DFT results

UCuSn (P63/mmc)
functional: PBEsol
net magnetization: 0.84 μ_B/atom

Y2Cu2Ge (Cmmm)
functional: BLYP
remark: doubtful: it includes the strain energy of another functional's geometry
ΔE_f: -0.46 eV/atom

Ti6C5N (C2/m)
functional: GFN1-xTB (tight binding)
V/N: 9.7 Å³ per atom

HfNi2Ru4Zn (Amm2)
functional: r2SCAN+rVV10
V/N: 13.5 Å³ per atom

Sc2Pd2Ge3 (Cmcm), lattice fixed to that of Sc2Ni2Ge3
functional: PBEsol
density of states N(E) averaged over approximately E_F ± 0.4 eV: 0.400 states/eV per atom

Cd2SiTe4 (I-42m)
functional: PBEsol
elastic stiffness coefficient c33: 32.02 GPa
elastic stiffness coefficient c44: 19.02 GPa
Poisson's ratio (Voigt–Reuss–Hill average): 0.296
aggregate compressional wave velocity V_P: 2.771 km/s
v_t (polycrystal): 1.492 km/s
elastic Debye temperature θ_D: 154.1 K

L12 TiPd3, +1.2% (111) biaxial strain
functional: LDA
ΔE vs. the undeformed cell: 5.491 meV/atom
mean in-plane stress (negative in compression): 5.062 GPa

Mg3Cd2ZnO6 (P3m1)
functional: MACE-MPA-0+D3(BJ) (machine-learned potential)
elastic stiffness coefficient c44: 17.53 GPa
Poisson's ratio (Voigt–Reuss–Hill average): 0.391
aggregate compressional wave velocity V_P: 5.492 km/s
v_t (polycrystal): 2.327 km/s
elastic Debye temperature θ_D: 330.3 K

Ba5Mg (P-62m)
functional: HSE06
calculated VBM–CBM gap: 0.00 eV

Cr2OTeI2 (Pmmn), at 1 GPa
functional: rVV10
density of states N(E) averaged over approximately E_F ± 0.4 eV: 0.862 states/eV per atom
near-E_F spin polarization: 18.47 %

C9H3BCl4F2N2 (P-1), under 1.5 GPa
functional: rVV10
V/N: 12.3 Å³ per atom
experimental value: C9H3BCl4F2N2 (P-1) at ambient pressure: volume = 13.74 Å³/atom (90 K, diffraction)

C18H10Te4 (P-1)
functional: vdW-DF3-opt2
V/N: 12.6 Å³ per atom

C20Br14N4 (P-1), under 3 GPa
functional: DD-RSH-CAM
calculated VBM–CBM gap: 2.67 eV

CrNi6As (P4/mmm), lattice fixed to that of CrNi6Sb
functional: MVS
highest spin moment of any atom: 3.056 Bohr magnetons

Co5Ru4 (I4/mmm)
functional: PET-OMat-S (machine-learned potential)
elastic stiffness coefficient c44: 184.3 GPa
Poisson's ratio (Voigt–Reuss–Hill average): 0.203
aggregate compressional wave velocity V_P: 5.769 km/s
v_t (polycrystal): 3.522 km/s
elastic Debye temperature θ_D: 505.4 K

Li2PbGeS3Se (Cm)
functional: HSE06
mass per unit volume: 4.486 g cm⁻³
mean NN distance: 2.370 Å
unit-cell parameter a: 8.017 Å
unit cell dimension b: 9.228 Å
c-axis length: 6.128 Å
β (conventional cell): 130.0 °

Ca6Sc2O (Fm-3m)
functional: r2SCAN
ΔE_f: -0.44 eV/atom

Heusler MnCo2Si (Fm-3m), -1.6% biaxial strain in the (001) plane
functional: SCAN
net magnetization: 1.25 μ_B/atom
experimental value: unstrained MnCo2Si (L2_1, Fm-3m): saturation moment per atom = 1.2 μB

Pt8Cu (I4/mmm)
functional: GFN1-xTB (tight binding)
G_H: 15.19 GPa
polycrystalline Young's modulus (Hill): 44.29 GPa
elastic stiffness coefficient c11: 196.8 GPa
elastic stiffness coefficient c12: 169.0 GPa
elastic stiffness coefficient c13: 163.0 GPa
elastic stiffness coefficient c33: 199.2 GPa

ScPt6Ga (P4/mmm)
functional: PBEsol
V/N: 15.1 Å³ per atom

Hg2Ga2S3Se (R3m)
functional: HSE06+D3(BJ)
remark: doubtful: it includes the strain energy of another functional's geometry
ΔE_f: -0.31 eV/atom

SnPbGe2 (Pmc21)
functional: sX-LDA
calculated VBM–CBM gap: 0.00 eV

MgBe2Zn2S5 (R3m), R3m atomic arrangement with 30% mixed pairs
functional: HSE06
E_rel (reference: R3m ordering, 20% unlike pairs): -1.678 meV/atom

NaBaHfNbO6 (F-43m)
functional: PBEsol
calculated direct gap E_g,dir: 2.444 eV

TaSiSe2 (P63/mmc)
functional: SevenNet-l3i5 (machine-learned potential)
ΔE_f: -0.22 eV/atom

niobium diphosphide (C2/m)
functional: HSE06
calculated VBM–CBM gap: 0.00 eV

Cu2HfTe3 (C2/m)
functional: r2SCAN
calculated VBM–CBM gap: 0.23 eV

CdSnCl6 (R-3)
functional: PBEsol
calculated VBM–CBM gap: 1.95 eV

In3Al4P4As3 (R3m), at 3 GPa
functional: HSE06
unit-cell parameter a: 3.998 Å
c-axis length: 69.10 Å
mass per unit volume: 4.172 g cm⁻³
mean NN distance: 2.426 Å
min. P–1NN distance: 2.349 Å
largest P–ligand distance in the first coordination shell: 2.523 Å

Mg3Ni2In2 (R-3m)
functional: HSE06
density of states N(E) averaged over approximately E_F ± 0.2 eV: 0.256 states/eV per atom
G_H: 29.92 GPa
polycrystalline Young's modulus (Hill): 79.08 GPa
elastic stiffness coefficient c11: 135.3 GPa
elastic stiffness coefficient c12: 90.44 GPa
elastic stiffness coefficient c13: 29.79 GPa

Mg3Zn3Se2Te4 (P3m1)
functional: PBEsol
ΔE_f: -0.72 eV/atom

FrAgSnCl2F4 (C2)
functional: HSE06
unit-cell parameter a: 6.698 Å
unit cell dimension b: 10.70 Å
c-axis length: 6.800 Å
mass per unit volume: 4.124 g cm⁻³
mean NN distance: 2.272 Å
β (conventional cell): 99.56 °